First-principles data

HSE06 run on ZrPtNiZn (space group I-4m2) finished: bulk modulus B0 = 166 GPa
PET-OMat-S (machine-learned potential) run on SrAl2S2Se2 (space group Cccm) finished: G_VRH = 19.72 GPa, VRH Young's modulus = 49.26 GPa, Γ-point frequency of the computational cell's topmost phonon branch = 467.2 1/cm, ν_VRH = 0.249, polycrystalline longitudinal sound velocity = 4.216 km s⁻¹, polycrystalline shear wave velocity = 2.437 km s⁻¹
GGA-PBEsol run on Na3TaSe2Po2 (space group Fmm2) finished: ΔEf = -0.63 eV atom⁻¹
GGA-PBEsol run on Hf3NbC2N2 (space group P4/mmm) finished: elastic tensor component C33 = 602.0 GPa, elastic tensor component C44 = 154.8 GPa, ν_VRH = 0.223, polycrystalline longitudinal sound velocity = 6.610 km s⁻¹, polycrystalline shear wave velocity = 3.945 km s⁻¹, Debye temperature from elastic constants = 575.5 K
r2SCAN+D3(BJ) run on triclinic Al2O11Si3Sn (space group P1, triclinic) finished: low-frequency dielectric constant = 5.7
GGA-PBEsol run on 4H-SZn, pressure: 7.5 GPa finished: cell volume per atom = 17.7 A^3/atom; vs experiment: SZn (4-layer polytype, P63mc) at ambient pressure: volume = 19.81 Å³/atom (diffraction)
r2SCAN0 run on Cd2Zn3S4Se (space group R3m) finished: computed Eg = 3.36 eV
HSE06 run on tetragonal Li2O4PbZn (space group I-42m, tetragonal), constrained to the Li2CdPbO4 lattice finished: computed minimum direct energy gap = 1.862 eV